Calculated properties

MACE-MPA-0 (machine-learned potential) run on AuCuSn2 in P-6m2 finished: cell volume per atom = 21.6 A^3/atom
GGA-PBEsol run on orthorhombic RuTi₂CN₂ in No. 44 (remark: doubtful: it relaxed to a cell whose proportions differ from the given one's by over 8%) finished: cell volume per atom = 9.7 A^3/atom
PBE+D3 run on monoclinic ordered BiSbS₁.₅Te₁.₂₅Se₀.₂₅ in No. 6 finished: cell volume per atom = 28.9 A^3/atom
GGA-PBEsol run on monoclinic TaLaBa₂O₆ in No. 12 finished: cell volume per atom = 15.8 A^3/atom
GGA-PBE run on Ca2AsCl in P3m1 finished: cell volume per atom = 30.0 A^3/atom
GGA-PBE run on hexagonal Y₃LiS₃Te₂ in No. 189 finished: cell volume per atom = 38.9 A^3/atom
DFT-LDA run on Zr2TiSnN4Cl4 in Fmm2 finished: cell volume per atom = 17.9 A^3/atom
GGA-PBE run on tetragonal Al₄CoRu in No. 139 finished: cell volume per atom = 16.1 A^3/atom
GGA-PBEsol run on trigonal In₆P₃Sb₂As in No. 157 finished: cell volume per atom = 28.7 A^3/atom
r²SCAN+D3(BJ) run on trigonal Ga₁₂Te₉Se₂S in No. 157 finished: cell volume per atom = 28.7 A^3/atom
GGA-PBEsol run on orthorhombic Al₃NiPtCo in No. 38 finished: cell volume per atom = 12.5 A^3/atom
MACE-MPA-0+D3(BJ) (machine-learned potential) run on tetragonal TiSrO₃ in No. 140 finished: cell volume per atom = 12.0 A^3/atom; vs measured: volume 11.84 Å³/atom (diffraction)